crystal	space group	system	functional	remark	result	measured
palladium	-	-	MEAM (force field)	-	average volume per atom 14.7 A^3/atom	volume 14.71 Å³/atom (diffraction)
Ti8Ru3Ag	#123	-	PET-OMat-S (machine-learned potential)	without LO-TO splitting	highest-frequency Γ mode without LO–TO splitting 330 cm^-1	-
CuGe	Immm	-	DFT-r2SCAN	-	average volume per atom 15.4 A^3/atom	-
CdZn2HgSe4	I-4	-	sX-LDA	-	calculated Eg 1.24 eV	-
MgIn2SiSe6	R-3	on the lattice of MgLa2SiSe6	DFT-r2SCAN	-	avg. NN distance rNN 2.599 Å; average nearest-neighbor distance at the 6-coordinate In site 2.838 Å	-
Pb2Zn2SeTe3	P-4m2	-	DFT-PBEsol	-	calculated minimum direct band gap 0.919 eV	-
ytterbium diiodide	#58	-	DFT-HSE06	doubtful: two programs disagree under PBEsol; 4f levels left out	calculated Eg 4.65 eV	-
C4H6N2O4	#2	pressurized to 1 GPa	HSE06+D3(BJ)	-	calculated Eg 4.61 eV	-
MgV2O4	#141	pressurized to 5 GPa	DFT-r2SCAN	-	calculated Eg 0.00 eV	-
PdPtCu2O4	#10	uniaxially strained by -3% along [001]	DFT (LDA)	-	electronic density of states near the Fermi level (within about 0.2 eV) 0.698 states/eV per atom; σ_uniaxial (tensile > 0) -9.019 GPa	-
B6NP5	#25	-3% equibiaxial strain in (001)	DFT-HSE06	-	longest B bond length in the first coordination shell 1.943 Å; εzz (z normal to the (001) plane) 1.336 %	-
Zr3PtPdNiSi3	#189	-	DFT-r2SCAN	-	average volume per atom 16.3 A^3/atom	-